[DFT (PBEsol)] ZnTaSbO6 (space group F-43m): heat of formation = -1.65 eV per atom
[DFT (PBEsol)] In2GaSbAs2 (space group P3m1, No. 156): lattice parameter a = 4.309 angstrom, c lattice constant = 10.63 angstrom, calculated density = 5.546 g/cm^3, average nearest-neighbor distance ⟨d_NN⟩ = 2.615 angstrom, shortest As–neighbor distance in the first coordination shell = 2.582 angstrom, maximum first-shell As–neighbour separation r_max = 2.647 angstrom
[PBE+D3(BJ)] TaPtS4 (space group P2/m): calculated density = 7.311 g/cm^3, average nearest-neighbor distance ⟨d_NN⟩ = 2.425 angstrom, lattice parameter a = 5.489 angstrom, unit-cell parameter b = 3.496 angstrom, c lattice constant = 5.970 angstrom, conventional-cell β = 90.52 degrees
[DFT (PBE)] Na6Cl5I (space group Cmmm, No. 65), +1.5% biaxial strain parallel to (001) (remark: doubtful): hole effective mass (harmonic mean over directions) = 1.317 m_e
[MACE-MPA-0 (machine-learned potential)] Cr2MnB2 (space group P4/mbm, No. 127) (remark: not the ground state): c44 = 227.4 GPa, Poisson's ratio from the Hill-averaged bulk and shear moduli = 0.214, longitudinal wave velocity of the polycrystalline aggregate = 8.713 km/s, polycrystalline shear wave velocity = 5.255 km/s, Debye temperature Θ_D from the average sound velocity = 837.1 K
[SevenNet-l3i5 (machine-learned potential)] Ba5OSe4 (space group I4/mmm, No. 139): heat of formation = -2.06 eV per atom
[DFT (PBE)] ZrO2 (space group P42/nmc): lowest optical phonon frequency at Γ (imaginary shown as negative) = 73.26 1/cm
[r2SCAN meta-GGA] MgHfH3 (space group Cmcm): electronic density of states near the Fermi level (within about 0.2 eV) = 0.219 states/eV per atom
[optB86b-vdW] Ge11Si (space group Cm, No. 8), -1% biaxial strain parallel to (010) (remark: doubtful: the gap is so narrow that the bands may be crossed or inverted): computed smallest direct gap = 0.089 eV
[HSE06 hybrid DFT] BaPbZr2O6 (space group Pmm2, No. 25): computed smallest direct gap = 5.050 eV
[DFT-LDA] β′-AgZn (space group Pm-3m, No. 221): mean atomic volume = 14.6 Å³/atom; vs experiment: volume 15.72 Å³/atom (diffraction)
[DFT (PBE)] TiNiSi2 (space group P4/mmm, No. 123) (remark: without LO-TO splitting): highest Γ-point phonon frequency = 392 1/cm